Simulation summary

| formula | space group | case | functional | remark | result | experiment |
|---|---|---|---|---|---|---|
| PbCo4U | F-43m | - | LDA | - | density of states within about 0.2 eV of the Fermi level 1.116 states/eV per atom | - |
| WGaCl6 | F-43m | - | WC | - | formation energy -0.9 eV per atom | - |
| Pb2Hg3S4Se | Imm2 | - | MACE-MPA-0 (machine-learned potential) | - | formation energy -0.2 eV per atom | - |
| Sc4SiGeO10 | I-4m2 | - | HSE06+BSE | - | refractive index at 589 nm with excitons 1.954 | - |
| Sn2CaBaO6 | R32 | - | PBEsol | - | volume 13 Å³ per atom | - |
| ZnBa2O3 | P-3m1 | - | PBEsol | - | mean electron effective mass 0.34 electron masses | - |
| ScSeF | P6_3mc | - | HSE06 | - | volume 18 Å³ per atom | - |
| HgK2SiTe4 | P4/nbm | P-42m-type order, 100% pairs of dissimilar atoms | PBEsol | - | volume 32 Å³ per atom | - |
| GaIn5As2Sb4 | Cm | under biaxial strain of +0.5% in the (010) plane | LDA | - | calculated band gap 0.0 eV | - |
| Ba5Pt2Sn | I4/mcm | - | WC | doubtful: it includes the strain energy of another functional's geometry | formation energy -0.7 eV per atom | - |
| C4H4N6O5 | P2_1/c | - | HSE06+D3 | - | lattice constant a 5.672 Å; lattice constant b 15.87 Å; lattice constant c 9.198 Å; density 1.943 g/cm³; mean distance to the nearest neighbour 1.186 Å; β of the conventional cell 116.8 ° | a = 5.723 Å (295 K, synchrotron powder X-ray diffraction, on the paper's own axes) |
| MgZn5S6 | C222 | -3% uniaxial strain along [001] | mTASK | - | hole mass (harmonic mean over directions) 0.551 m_e; median energy of the optical transitions 8.572 eV | - |
| InAu3Ag | C2/c | - | HSE06 | - | calculated band gap 0.0 eV | - |
| ordered YTe0.5S0.5 | R-3m | - | r2SCAN | - | formation energy -1.9 eV per atom | - |
| Ag2CaGe2 | I4/mmm | - | AM05 | - | density of states within about 0.2 eV of the Fermi level 0.294 states/eV per atom | - |
| Al2SiO5 | Pnnm | - | SevenNet-0+D3(BJ) (machine-learned potential) | - | volume 11 Å³ per atom | volume 10.69 Å³/atom (diffraction) |
| CuZnRh2Ti2 | C2/m | - | MACE-MPA-0 (machine-learned potential) | - | formation energy -0.5 eV per atom | - |
| ZnCuMo2O8 | P-1 | at 4 GPa | r2SCAN | - | net magnetic moment 0.1 μB per atom | - |
| SnAl2ZnN4 | I-42m | - | DD-r2SCANH | - | calculated band gap 3.3 eV | - |
| Cu2Co3Ti2 | R3m | - | r2SCAN | - | formation energy 0.2 eV per atom | - |
| PdK2Te2 | Cmc2_1 | - | HSE06 | doubtful | reflectance at 589 nm 33.08 %; extinction coefficient at 589 nm 0.334 | - |
| WV3C4 | P4/mmm | - | HSE06 | doubtful | elastic Debye temperature 842.8 K | - |
| BAlSb2 | Cm | - | AM05 | - | density of states within about 0.2 eV of the Fermi level 0.317 states/eV per atom; mean Fermi velocity 8.153 10⁵ m/s | - |
| Ca2ScTaO6 | Fm-3m | - | WC | - | calculated band gap 3.2 eV | - |